We ran HSE06 on PbMoTeO6 [P-421m] and found that its theoretical energy gap is 3.4 eV.
When Na$_{5}$Tl$_{2}$Cl$_{7}$ [Cmmm] is calculated with r2SCAN, the r2SCAN high-frequency relative permittivity is 3.18.
When orthorhombic cesium lead tribromide is calculated with mBJ, the theoretical E$_{g}$^dir − E$_{g}$ (mBJ) is 0.07 eV.
We ran DD-RSH-CAM with spin-orbit coupling on Rb$_{2}$SbBrCl$_{4}$ [P1] and found that its theoretical energy gap is 5.5 eV.
In experiments on NiPS3 (C2/m), the ordered moment is 1.05 μB (monoclinic layered honeycomb, for Ni, quoted from earlier experiment). We ran r²SCAN+rVV10 on NiPS$_{3}$ (nickel thiophosphate) [C2/m] and found that its highest magnetic moment on any atom is 1.39 Bohr magnetons, its μ_0M_s is 0.00 T and its magnetic energy difference ΔE = E$_{other}$ − E$_{FM}$ (lowest-energy other order) is -55 meV per magnetic atom.
Experimentally, Rb2KFeF6 (Fm-3m) has a volume of 17.44 Å³/atom (293 K, diffraction). When Rb$_{2}$KFeF$_{6}$ [C2/m] is calculated with HSE06, the volume per atom is 18 Å^3/atom.
We ran r2SCAN on Mn$_{5}$Co$_{3}$Sb$_{4}$ [P$\bar{4}$3m] and found that its volume per atom is 17 Å^3/atom.
We ran r²SCAN+rVV10 on Pb$_{2}$LaF$_{7}$ [R$\bar{3}$m] and found that its volume per atom is 16 Å^3/atom.